DFT results

Calculations on LaNiRhIn₂ (P4/nmm) with DFT-r2SCAN yield an unscreened free-carrier plasma energy ħω_p of 3.57 eV, a minimum Drude plasma frequency over polarization directions of 2.93 eV, a lowest-energy plasmon of 11.46 eV, a Q_LSP (−ε′/ε″) at 633 nm of 0.20, a solar-weighted absorptance of an optically thick sample of 40 % and a visible transmittance T_vis at a film thickness of 10 nm of 27 %.

With DFT-r2SCAN, we obtain for ordered Zn₂In₀.₅Ga₀.₅ (F4̄3m) an unscreened free-carrier plasma energy ħω_p of 9.90 eV, a lowest-energy plasmon of 12.18 eV, a Q_LSP (−ε′/ε″) at 633 nm of 3.2, a solar-weighted absorptance of an optically thick sample of 8 %, a visible transmittance T_vis at a film thickness of 10 nm of 12 % and an average interband dielectric loss factor ε″ over the 800–2500 nm band of 92.

Calculations on Ca₄AgIn₃ (P4/mmm) with DFT-r2SCAN yield an unscreened free-carrier plasma energy ħω_p of 5.62 eV, a minimum Drude plasma frequency over polarization directions of 5.05 eV, a lowest-energy plasmon of 10.57 eV, a Q_LSP (−ε′/ε″) at 633 nm of 0.98, a solar-weighted absorptance of an optically thick sample of 31 % and a visible transmittance T_vis at a film thickness of 10 nm of 44 %.

Calculations on TaNbRu (P3m1) with DFT-r2SCAN yield an unscreened free-carrier plasma energy ħω_p of 4.83 eV, a minimum Drude plasma frequency over polarization directions of 4.70 eV, a lowest-energy plasmon of 15.60 eV, a solar-weighted absorptance of an optically thick sample of 36 %, a visible transmittance T_vis at a film thickness of 10 nm of 9 % and a hyperbolic bandwidth of 0.00 eV.

Calculations on Sc₅O₅N (C2/m) with DFT-r2SCAN yield an unscreened free-carrier plasma energy ħω_p of 4.27 eV, a minimum Drude plasma frequency over polarization directions of 3.59 eV, a lowest-energy plasmon of 2.40 eV, a spectral width of the transmission window above the plasmon of 1.78 eV, a Q_LSP (−ε′/ε″) at 633 nm of 0.99 and a solar-weighted absorptance of an optically thick sample of 47 %.

With DFT-r2SCAN, we obtain for LaNi4Cu (Cmmm) an unscreened free-carrier plasma energy ħω_p of 3.74 eV, a minimum Drude plasma frequency over polarization directions of 3.08 eV, a lowest-energy plasmon of 23.14 eV, a Q_LSP (−ε′/ε″) at 633 nm of 0.21, a solar-weighted absorptance of an optically thick sample of 38 % and a visible transmittance T_vis at a film thickness of 10 nm of 20 %.

Calculations on Hf₂Fe₃Ru (P6₃/mmc) with DFT-r2SCAN yield an unscreened free-carrier plasma energy ħω_p of 2.88 eV, a minimum Drude plasma frequency over polarization directions of 2.48 eV, a lowest-energy plasmon of 16.65 eV, a solar-weighted absorptance of an optically thick sample of 40 %, a visible transmittance T_vis at a film thickness of 10 nm of 16 % and a hyperbolic bandwidth of 0.00 eV.

With DFT-r2SCAN, we obtain for Nb₂Ru₃Ga (P4/mmm) an unscreened free-carrier plasma energy ħω_p of 3.96 eV, a minimum Drude plasma frequency over polarization directions of 1.44 eV, a lowest-energy plasmon of 16.18 eV, a solar-weighted absorptance of an optically thick sample of 43 %, a visible transmittance T_vis at a film thickness of 10 nm of 14 % and a hyperbolic bandwidth of 0.15 eV.

With DFT-r2SCAN, we obtain for Sr₅Pt₂Au (I4/mcm) an unscreened free-carrier plasma energy ħω_p of 2.35 eV, a minimum Drude plasma frequency over polarization directions of 2.21 eV, a lowest-energy plasmon of 7.01 eV, a Q_LSP (−ε′/ε″) at 633 nm of 0.42, a solar-weighted absorptance of an optically thick sample of 46 % and a visible transmittance T_vis at a film thickness of 10 nm of 39 %.

With DFT-r2SCAN, we obtain for CaPdPt3B (P6/mmm) an unscreened free-carrier plasma energy ħω_p of 4.34 eV, a Q_LSP (−ε′/ε″) at 633 nm of 0.25, a solar-weighted absorptance of an optically thick sample of 38 %, a visible transmittance T_vis at a film thickness of 10 nm of 26 %, a hyperbolic bandwidth of 0.00 eV and an average interband dielectric loss factor ε″ over the 800–2500 nm band of 43.

Calculations on ordered Hf₀.₅Ti₀.₅W₂ (F4̄3m) with DFT-r2SCAN yield an unscreened free-carrier plasma energy ħω_p of 4.61 eV, a lowest-energy plasmon of 20.92 eV, a solar-weighted absorptance of an optically thick sample of 41 %, a visible transmittance T_vis at a film thickness of 10 nm of 13 % and an average interband dielectric loss factor ε″ over the 800–2500 nm band of 27.

With DFT-r2SCAN, we obtain for GdOs₂ (P6₃/mmc) an unscreened free-carrier plasma energy ħω_p of 4.00 eV, a minimum Drude plasma frequency over polarization directions of 3.78 eV, a lowest-energy plasmon of 15.38 eV, a Q_LSP (−ε′/ε″) at 633 nm of 0.12, a solar-weighted absorptance of an optically thick sample of 37 % and a visible transmittance T_vis at a film thickness of 10 nm of 16 %.

Calculations on Zn₂Pt₂O₇ (Fd3̄m) with DFT-r2SCAN yield an unscreened free-carrier plasma energy ħω_p of 1.97 eV, a solar-weighted absorptance of an optically thick sample of 74 %, a visible transmittance T_vis at a film thickness of 10 nm of 82 % and an average interband dielectric loss factor ε″ over the 800–2500 nm band of 7.7.

Calculations on LaRh₆Sn₃Si (P6̄m2) with DFT-r2SCAN yield an unscreened free-carrier plasma energy ħω_p of 3.05 eV, a lowest-energy plasmon of 15.62 eV, a solar-weighted absorptance of an optically thick sample of 44 %, a visible transmittance T_vis at a film thickness of 10 nm of 22 %, a hyperbolic bandwidth of 0.00 eV and an average interband dielectric loss factor ε″ over the 800–2500 nm band of 35.

Calculations on Ti₂Ni₂SnSb (I4̄2d) with DFT-r2SCAN yield an unscreened free-carrier plasma energy ħω_p of 2.80 eV, a minimum Drude plasma frequency over polarization directions of 2.71 eV, a lowest-energy plasmon of 16.25 eV, a solar-weighted absorptance of an optically thick sample of 55 %, a visible transmittance T_vis at a film thickness of 10 nm of 19 % and a hyperbolic bandwidth of 0.00 eV.

Calculations on Y₃Ni₂Zn₉ (Immm) with DFT-r2SCAN yield an unscreened free-carrier plasma energy ħω_p of 3.67 eV, a minimum Drude plasma frequency over polarization directions of 2.97 eV, a lowest-energy plasmon of 13.48 eV, a Q_LSP (−ε′/ε″) at 633 nm of 0.59, a solar-weighted absorptance of an optically thick sample of 34 % and a visible transmittance T_vis at a film thickness of 10 nm of 29 %.

With DFT-r2SCAN, we obtain for MgZrCu₃ (Cmcm) an unscreened free-carrier plasma energy ħω_p of 4.33 eV, a minimum Drude plasma frequency over polarization directions of 3.74 eV, a lowest-energy plasmon of 13.37 eV, a Q_LSP (−ε′/ε″) at 633 nm of 0.68, a solar-weighted absorptance of an optically thick sample of 31 % and a visible transmittance T_vis at a film thickness of 10 nm of 22 %.

With DFT-r2SCAN, we obtain for Rh₂SnBi (P6̄m2) an unscreened free-carrier plasma energy ħω_p of 6.40 eV, a minimum Drude plasma frequency over polarization directions of 5.02 eV, a lowest-energy plasmon of 15.80 eV, a Q_LSP (−ε′/ε″) at 633 nm of 0.38, a solar-weighted absorptance of an optically thick sample of 39 % and a visible transmittance T_vis at a film thickness of 10 nm of 35 %.

Calculations on PrZnGa (P6₃/mmc) with DFT-r2SCAN yield an unscreened free-carrier plasma energy ħω_p of 3.25 eV, a minimum Drude plasma frequency over polarization directions of 2.06 eV, a lowest-energy plasmon of 12.98 eV, a Q_LSP (−ε′/ε″) at 633 nm of 0.01, a solar-weighted absorptance of an optically thick sample of 48 % and a visible transmittance T_vis at a film thickness of 10 nm of 38 %.

With DFT-r2SCAN, we obtain for Cu₂Au₈Al₃ (Cmmm) an unscreened free-carrier plasma energy ħω_p of 6.55 eV, a minimum Drude plasma frequency over polarization directions of 5.34 eV, a Q_LSP (−ε′/ε″) at 633 nm of 1.9, a solar-weighted absorptance of an optically thick sample of 19 %, a visible transmittance T_vis at a film thickness of 10 nm of 32 % and a hyperbolic bandwidth of 0.00 eV.

Calculations on ScMg₈Pd₆ (R3̄) with DFT-r2SCAN yield an unscreened free-carrier plasma energy ħω_p of 4.61 eV, a minimum Drude plasma frequency over polarization directions of 4.37 eV, a lowest-energy plasmon of 7.73 eV, a Q_LSP (−ε′/ε″) at 633 nm of 1.1, a solar-weighted absorptance of an optically thick sample of 28 % and a visible transmittance T_vis at a film thickness of 10 nm of 39 %.

Calculations on Mo₃Rh₃Pt₂ (Pmmm) with DFT-r2SCAN yield an unscreened free-carrier plasma energy ħω_p of 4.48 eV, a minimum Drude plasma frequency over polarization directions of 4.25 eV, a Q_LSP (−ε′/ε″) at 633 nm of 0.22, a solar-weighted absorptance of an optically thick sample of 29 %, a visible transmittance T_vis at a film thickness of 10 nm of 9 % and a hyperbolic bandwidth of 0.00 eV.

Calculations on RhPd₂AgIn₄ (R3̄m) with DFT-r2SCAN yield an unscreened free-carrier plasma energy ħω_p of 6.47 eV, a minimum Drude plasma frequency over polarization directions of 5.65 eV, a lowest-energy plasmon of 11.35 eV, a Q_LSP (−ε′/ε″) at 633 nm of 0.41, a solar-weighted absorptance of an optically thick sample of 36 % and a visible transmittance T_vis at a film thickness of 10 nm of 38 %.

Calculations on BaCa₃Pd (Pm3̄m) with DFT-r2SCAN yield an unscreened free-carrier plasma energy ħω_p of 2.79 eV, a lowest-energy plasmon of 4.43 eV, a spectral width of the transmission window above the plasmon of 0.00 eV, a Q_LSP (−ε′/ε″) at 633 nm of 0.63, a solar-weighted absorptance of an optically thick sample of 44 % and a visible transmittance T_vis at a film thickness of 10 nm of 49 %.

Calculations on ScMnRhPd (F4̄3m) with DFT-r2SCAN yield an unscreened free-carrier plasma energy ħω_p of 4.60 eV, a lowest-energy plasmon of 9.68 eV, a Q_LSP (−ε′/ε″) at 633 nm of 0.31, a solar-weighted absorptance of an optically thick sample of 42 %, a visible transmittance T_vis at a film thickness of 10 nm of 37 % and an average interband dielectric loss factor ε″ over the 800–2500 nm band of 36.

Calculations on Er₅Au₂Bi (I4/mcm) with DFT-r2SCAN yield an unscreened free-carrier plasma energy ħω_p of 2.22 eV, a minimum Drude plasma frequency over polarization directions of 2.00 eV, a lowest-energy plasmon of 13.58 eV, a Q_LSP (−ε′/ε″) at 633 nm of 0.19, a solar-weighted absorptance of an optically thick sample of 47 % and a visible transmittance T_vis at a film thickness of 10 nm of 38 %.

With DFT-r2SCAN, we obtain for RuIr (Pmmn) an unscreened free-carrier plasma energy ħω_p of 8.33 eV, a minimum Drude plasma frequency over polarization directions of 7.94 eV, a solar-weighted absorptance of an optically thick sample of 28 %, a visible transmittance T_vis at a film thickness of 10 nm of 7 %, a hyperbolic bandwidth of 0.00 eV and an average interband dielectric loss factor ε″ over the 800–2500 nm band of 47.

With DFT-r2SCAN, we obtain for Sr2PdCu3As4 (P-4m2) an unscreened free-carrier plasma energy ħω_p of 4.34 eV, a minimum Drude plasma frequency over polarization directions of 3.01 eV, a lowest-energy plasmon of 14.57 eV, a Q_LSP (−ε′/ε″) at 633 nm of 0.47, a solar-weighted absorptance of an optically thick sample of 43 % and a visible transmittance T_vis at a film thickness of 10 nm of 58 %.

With DFT-r2SCAN, we obtain for Y₅Sn₂Si₂ (Cmce) an unscreened free-carrier plasma energy ħω_p of 2.31 eV, a minimum Drude plasma frequency over polarization directions of 1.47 eV, a lowest-energy plasmon of 14.12 eV, a solar-weighted absorptance of an optically thick sample of 52 %, a visible transmittance T_vis at a film thickness of 10 nm of 35 % and a hyperbolic bandwidth of 0.00 eV.

With DFT-r2SCAN, we obtain for IrTe₂ (Pa3̄) an unscreened free-carrier plasma energy ħω_p of 3.72 eV, a lowest-energy plasmon of 19.67 eV, a solar-weighted absorptance of an optically thick sample of 53 %, a visible transmittance T_vis at a film thickness of 10 nm of 30 % and an average interband dielectric loss factor ε″ over the 800–2500 nm band of 19. Experimentally, IrTe2 (P-3m1) has a plasma energy of 4.84 eV (roughly, in the basal plane, at 300 K, by optical reflectance, on a single crystal).

With DFT-r2SCAN, we obtain for Ca₃Ni₄Zn₄ (I4̄3m) an unscreened free-carrier plasma energy ħω_p of 3.41 eV, a lowest-energy plasmon of 12.13 eV, a Q_LSP (−ε′/ε″) at 633 nm of 0.61, a solar-weighted absorptance of an optically thick sample of 36 %, a visible transmittance T_vis at a film thickness of 10 nm of 36 % and an average interband dielectric loss factor ε″ over the 800–2500 nm band of 41.

Calculations on Pd₃Pt (I4/mmm) with DFT-r2SCAN yield an unscreened free-carrier plasma energy ħω_p of 6.40 eV, a minimum Drude plasma frequency over polarization directions of 5.94 eV, a Q_LSP (−ε′/ε″) at 633 nm of 1.0, a solar-weighted absorptance of an optically thick sample of 23 %, a visible transmittance T_vis at a film thickness of 10 nm of 21 % and a hyperbolic bandwidth of 0.00 eV.